DFT results

orthorhombic Si3Ge2Sn (Imm2), (001) plane strained biaxially by +2.4% / PET-OMAD-S (machine-learned potential) / V/N: 23.5 Å³ per atom
zinc-blende CdO / LDA / V/N: 15.8 Å³ per atom; vs experiment: CdO (Fm-3m): volume = 12.95 Å³/atom (diffraction)